Calculations on Bi1 Hg1 Rb2 (Cmcm, #63) with rev-vdW-DF2 yield an average DOS within approximately ±0.2 eV of the Fermi level of 0.571 states/eV per atom.

With r2SCAN, we obtain for Al1 Au1 Te4 Zn2 (I-42m, #121) a theoretical E_g^dir of 1.238 eV.

With HSE06, we obtain for Ba2 Ni1 Si3 (Pmm2, #25) a formation enthalpy of -0.4 eV/atom.

With r²SCAN+D3(BJ), we obtain for Br1 O1 Sr1 (C2/m, #12) a min. Br–1NN distance of 2.988 angstrom and a longest Br bond length in the first coordination shell of 3.070 angstrom.

With PBEsol, we obtain for GeO2 (P1) a mass per unit volume of 2.963 g cm⁻³, an a-axis length of 5.155 angstrom, a unit cell dimension b of 7.444 angstrom and a lattice constant c of 7.450 angstrom. When GeO2 (phase not stated) is measured, the density is 4.228 g/cm³ (298 K).

Calculations on Cs1 Rb1 S1 (P4₂/mmc, #131) with PBEsol+D3 yield a m_e* of 0.35 m0.

Calculations on magnesium sulfate (Pmn2₁, #31) with r2SCAN yield a volume of 11 A^3/atom. Experimentally, MgSO4 (Pnma) has a volume of 11.35 Å³/atom (293 K, diffraction).

With LDA, we obtain for Al6 Y1 Zr2 (P6/mmm, #191) a volume of 18 A^3/atom.